First-principles data

crystal  space group  system  experiment  theory  remark  compression modulus [GPa]
Al3P2N  Cmc21  -  -  PET-OMat-S (machine-learned potential)  -  107
titanium nitride  Fm-3m, #225  fixed TiC cell  unstrained TiN (rock-salt, Fm-3m): bulk modulus = 318 GPa  DFT (LDA)  -  244
HfNbC2  P4/mmm, #123  -  -  DFT-PBEsol  -  285
AuGaPAs  P3m1, #156  -  -  SevenNet-0 (machine-learned potential)  doubtful: it relaxed to a cell whose proportions differ from the given one's by over 8%  74
rubidium  Im-3m, #229  -  bulk modulus = 2.5 GPa (bcc)  DFT-PBEsol  -  3
ordered Sn0.5Ge0.25Si0.25  P-4m2, #115  under biaxial strain of +3.6% in the (001) plane  -  DFT-PBEsol  -  47
LiYS2  R-3m, #166  -  -  WC  -  53
Ca2Si  Fm-3m  -  -  DFT-PBEsol  -  39
thallium bismuth selenide  C2/m, #12  -  TlBiSe2 (R-3m): bulk modulus = 35.1 GPa (powder, equation of state under pressure)  PET-OMAD-S (machine-learned potential)  -  39
ordered Ta0.25Nb0.75RuSb  P-43m, #215  -  -  PET-OMAD-S (machine-learned potential)  -  172
CaRu2As2  I4/mmm, #139  -  -  PET-OMAD-S (machine-learned potential)  -  103
antiperovskite La3AlN  Pm-3m  on the lattice of La3InN  -  MACE-MPA-0 (machine-learned potential)  -  56